Simulation summary

NiRu5W2 (Amm2), -2% isotropic strain within the (001) plane
functional: HSEsol
calculated band gap: 0.00 eV

chromium hexafluoride (CrF6) (R-3), pressure: 4 GPa
functional: HSE06
calculated band gap: 3.08 eV

Al4GaN5 (I-4m2)
functional: HSE06
calculated band gap: 4.46 eV

Cu2GeSb2SiZr2 (P-4m2)
functional: HSE06
calculated band gap: 0.00 eV

PtNi7 (P-6m2)
functional: HSE06
remark: doubtful: the cell isn't fully relaxed
calculated band gap: 0.00 eV

Al3Cd2CrO8 (R-3m), sheared by +1.12% between the [11-20] and [0001] axes
functional: HSE06
calculated band gap: 4.11 eV

Nb5Se4 (I4/m), +2.25% shear strain between [001] and [100]
functional: HSE06
calculated band gap: 0.00 eV
observed: unstrained Nb5Se4 (I4/m): band gap = 0 eV (a metal, no gap)

Cu3OPSe3 (Cm)
functional: HSE06
calculated band gap: 1.30 eV

BHfIr6Zr (F-43m)
functional: r²SCAN
calculated band gap: 0.00 eV

Ta3Ti2W3 (Immm), +1.6% uniaxial strain along [001], other dimensions held
functional: HSE06
calculated band gap: 0.00 eV

YGe2 (I4/mmm)
functional: HSE06
calculated band gap: 0.00 eV
observed: YGe2 (phase not stated): band gap = 0 eV (a metal, no gap)

CHI3 (P6_3), pressure: 3 GPa
functional: rVV10
calculated band gap: 1.43 eV